Task: estimate the r²SCAN result for Pa2 S5 V1 in C2/c.
Answer: maximum atomic magnetic moment μ$_{max}$ 2.19 Bohr magnetons and volume magnetization μ$_{0M}$ 0.00 T

Q: What does r²SCAN give for Ca2 Mn1 O6 Os1 in P2$_{1}$/m?
A: The maximum atomic magnetic moment μ$_{max}$ is 3.16 Bohr magnetons and the absolute DOS spin polarization at E$_{F}$ is 0.0 %.

Task: estimate the GGA-PBE result for Nb1 O4 Si1 in I4$_{1}$/amd.
Answer: maximum atomic magnetic moment μ$_{max}$ 0.51 Bohr magnetons, volume magnetization μ$_{0M}$ 0.00 T and ferromagnetic stabilization energy relative to the lowest competing magnetic order -19 meV per magnetic atom

Task: estimate the r²SCAN result for chromium ditelluride in Pa$\bar{3}$ (remark: the magnetic order is undecided).
Answer: maximum atomic magnetic moment μ$_{max}$ 3.23 Bohr magnetons, volume magnetization μ$_{0M}$ 0.00 T, absolute DOS spin polarization at E$_{F}$ 0.0 % and ferromagnetic stabilization energy relative to the lowest competing magnetic order -1 meV per magnetic atom
In experiments on CrTe2 (P-3m1), the saturation moment per atom is 0.7 μB (magnetisation).

Q: What does r2SCAN+U give for Ag1 Fe2 O4 in C2/m?
A: The maximum atomic magnetic moment μ$_{max}$ is 3.90 Bohr magnetons, the volume magnetization μ$_{0M}$ is 0.61 T, the absolute DOS spin polarization at E$_{F}$ is 100 % and the ferromagnetic stabilization energy relative to the lowest competing magnetic order is -43 meV per magnetic atom.

Q: What does r²SCAN give for Sr2MnP2 in Cmc21?
A: The maximum atomic magnetic moment μ$_{max}$ is 4.04 Bohr magnetons, the volume magnetization μ$_{0M}$ is 0.00 T and the ferromagnetic stabilization energy relative to the lowest competing magnetic order is -99 meV per magnetic atom.

Q: What does r2SCAN+U give for Li3Ni2O5 in C2 (remark: the magnetic order is undecided)?
A: The maximum atomic magnetic moment μ$_{max}$ is 1.64 Bohr magnetons, the volume magnetization μ$_{0M}$ is 0.00 T and the ferromagnetic stabilization energy relative to the lowest competing magnetic order is -1 meV per magnetic atom.

Q: What does r2SCAN+U give for Sr2CoO4 in C2/m?
A: The maximum atomic magnetic moment μ$_{max}$ is 2.97 Bohr magnetons, the volume magnetization μ$_{0M}$ is 0.00 T and the ferromagnetic stabilization energy relative to the lowest competing magnetic order is -30.3 meV per magnetic atom.

Task: estimate the r²SCAN result for Ni1 O2 Zn1 in P4/mmm.
Answer: maximum atomic magnetic moment μ$_{max}$ 1.58 Bohr magnetons, volume magnetization μ$_{0M}$ 0.00 T and ferromagnetic stabilization energy relative to the lowest competing magnetic order -172 meV per magnetic atom

Q: What does GGA-PBE give for KMnCl3 in Pnma?
A: The maximum atomic magnetic moment μ$_{max}$ is 4.29 Bohr magnetons, the volume magnetization μ$_{0M}$ is 0.00 T and the ferromagnetic stabilization energy relative to the lowest competing magnetic order is -91 meV per magnetic atom.
As measured, KMnCl3 (Pnma) has an ordered moment of 4.6 μB (α, for Mn).

Task: estimate the r²SCAN result for Li1 Ni1 Pd2 in P4mm (remark: the magnetic order is undecided).
Answer: maximum atomic magnetic moment μ$_{max}$ 0.93 Bohr magnetons, volume magnetization μ$_{0M}$ 0.22 T, absolute DOS spin polarization at E$_{F}$ 31 % and ferromagnetic stabilization energy relative to the lowest competing magnetic order 0.0 meV per magnetic atom

Task: estimate the r²SCAN result for O6 Pa1 Th2 in P$\bar{3}$m1.
Answer: maximum atomic magnetic moment μ$_{max}$ 0.77 Bohr magnetons and volume magnetization μ$_{0M}$ 0.09 T

Q: What does r2SCAN+rVV10 give for Cs2WCl6 in I4/mmm?
A: The maximum atomic magnetic moment μ$_{max}$ is 1.17 Bohr magnetons and the volume magnetization μ$_{0M}$ is 0.00 T.

Q: What does r²SCAN give for Ag2 In1 Mn1 in Fm$\bar{3}$m?
A: The maximum atomic magnetic moment μ$_{max}$ is 4.28 Bohr magnetons, the volume magnetization μ$_{0M}$ is 0.69 T, the absolute DOS spin polarization at E$_{F}$ is 27 % and the ferromagnetic stabilization energy relative to the lowest competing magnetic order is 14 meV per magnetic atom.

Task: estimate the r²SCAN result for Li4UZrN4 in P2/m.
Answer: maximum atomic magnetic moment μ$_{max}$ 1.43 Bohr magnetons, volume magnetization μ$_{0M}$ 0.00 T, absolute DOS spin polarization at E$_{F}$ 0.0 % and ferromagnetic stabilization energy relative to the lowest competing magnetic order -3 meV per magnetic atom

Task: estimate the r²SCAN result for CaMnSn in P4/nmm.
Answer: maximum atomic magnetic moment μ$_{max}$ 4.13 Bohr magnetons, volume magnetization μ$_{0M}$ 0.00 T and ferromagnetic stabilization energy relative to the lowest competing magnetic order -219 meV per magnetic atom

Q: What does r²SCAN give for Gd2CoGe2 in C2/m?
A: The maximum atomic magnetic moment μ$_{max}$ is 7.28 Bohr magnetons, the volume magnetization μ$_{0M}$ is 0.00 T and the absolute DOS spin polarization at E$_{F}$ is 0.0 %.

Task: estimate the r²SCAN result for GdCu6O8Cl in Fm-3m (remark: the magnetic order is undecided).
Answer: maximum atomic magnetic moment μ$_{max}$ 6.84 Bohr magnetons, volume magnetization μ$_{0M}$ 0.18 T, absolute DOS spin polarization at E$_{F}$ 91 % and ferromagnetic stabilization energy relative to the lowest competing magnetic order -3 meV per magnetic atom

Q: What does r2SCAN+rVV10 give for EuS2 in I4/mcm (remark: the magnetic order is undecided)?
A: The maximum atomic magnetic moment μ$_{max}$ is 6.78 Bohr magnetons, the volume magnetization μ$_{0M}$ is 1.24 T, the absolute DOS spin polarization at E$_{F}$ is 100 % and the ferromagnetic stabilization energy relative to the lowest competing magnetic order is 4 meV per magnetic atom.

Task: estimate the r2SCAN+U result for Fe1 O2 Tl1 in R32.
Answer: maximum atomic magnetic moment μ$_{max}$ 3.67 Bohr magnetons, volume magnetization μ$_{0M}$ 0.00 T and ferromagnetic stabilization energy relative to the lowest competing magnetic order -316 meV per magnetic atom

Task: estimate the r²SCAN result for Cr2N in P-31m.
Answer: maximum atomic magnetic moment μ$_{max}$ 2.14 Bohr magnetons, volume magnetization μ$_{0M}$ 0.00 T, absolute DOS spin polarization at E$_{F}$ 0.0 % and ferromagnetic stabilization energy relative to the lowest competing magnetic order -169 meV per magnetic atom

Task: estimate the r²SCAN result for Ni2MnSi in Pmmn.
Answer: maximum atomic magnetic moment μ$_{max}$ 3.48 Bohr magnetons, volume magnetization μ$_{0M}$ 1.10 T, absolute DOS spin polarization at E$_{F}$ 18 % and ferromagnetic stabilization energy relative to the lowest competing magnetic order 51 meV per magnetic atom

Task: estimate the r2SCAN+U result for YCrGeO5 in C2/c.
Answer: maximum atomic magnetic moment μ$_{max}$ 2.34 Bohr magnetons, volume magnetization μ$_{0M}$ 0.00 T and ferromagnetic stabilization energy relative to the lowest competing magnetic order -8.7 meV per magnetic atom

Q: What does r²SCAN give for Cd1 Mn3 N1 in Pm$\bar{3}$m (remark: the magnetic order is undecided)?
A: The maximum atomic magnetic moment μ$_{max}$ is 3.20 Bohr magnetons, the volume magnetization μ$_{0M}$ is 1.83 T, the absolute DOS spin polarization at E$_{F}$ is 52 % and the ferromagnetic stabilization energy relative to the lowest competing magnetic order is 4 meV per magnetic atom.

Task: estimate the r2SCAN+U result for Fe2 Li1 O6 P1 in C222.
Answer: maximum atomic magnetic moment μ$_{max}$ 3.96 Bohr magnetons, volume magnetization μ$_{0M}$ 0.00 T and ferromagnetic stabilization energy relative to the lowest competing magnetic order -155 meV per magnetic atom

Task: estimate the r2SCAN+U result for LuCu3Fe4O12 in Im-3.
Answer: maximum atomic magnetic moment μ$_{max}$ 3.91 Bohr magnetons

Task: estimate the r²SCAN result for Be16 Co6 V1 in Fd$\bar{3}$m (remark: the magnetic order is undecided).
Answer: maximum atomic magnetic moment μ$_{max}$ 1.06 Bohr magnetons, volume magnetization μ$_{0M}$ 0.33 T, absolute DOS spin polarization at E$_{F}$ 28 % and ferromagnetic stabilization energy relative to the lowest competing magnetic order -1 meV per magnetic atom

Q: What does r2SCAN+rVV10 give for Cl2 O7 V8 in P$\bar{3}$m1?
A: The maximum atomic magnetic moment μ$_{max}$ is 2.09 Bohr magnetons, the volume magnetization μ$_{0M}$ is 0.00 T and the ferromagnetic stabilization energy relative to the lowest competing magnetic order is -443 meV per magnetic atom.

Task: estimate the r²SCAN result for B5 Gd1 Ir4 in P$\bar{4}$.
Answer: maximum atomic magnetic moment μ$_{max}$ 7.04 Bohr magnetons, volume magnetization μ$_{0M}$ 0.00 T and absolute DOS spin polarization at E$_{F}$ 0.0 %

Task: estimate the r²SCAN result for CrV2O6 in Pc.
Answer: maximum atomic magnetic moment μ$_{max}$ 2.27 Bohr magnetons, volume magnetization μ$_{0M}$ 0.52 T and ferromagnetic stabilization energy relative to the lowest competing magnetic order 4 meV per magnetic atom

Q: What does r²SCAN give for Cd1 O4 Ru2 in I4$_{1}$/amd?
A: The maximum atomic magnetic moment μ$_{max}$ is 0.69 Bohr magnetons, the volume magnetization μ$_{0M}$ is 0.28 T, the absolute DOS spin polarization at E$_{F}$ is 100 % and the ferromagnetic stabilization energy relative to the lowest competing magnetic order is 19 meV per magnetic atom.

Task: estimate the r²SCAN result for Lu1 Ni5 in P6/mmm.
Answer: maximum atomic magnetic moment μ$_{max}$ 0.52 Bohr magnetons, volume magnetization μ$_{0M}$ 0.29 T, absolute DOS spin polarization at E$_{F}$ 52 % and ferromagnetic stabilization energy relative to the lowest competing magnetic order 28 meV per magnetic atom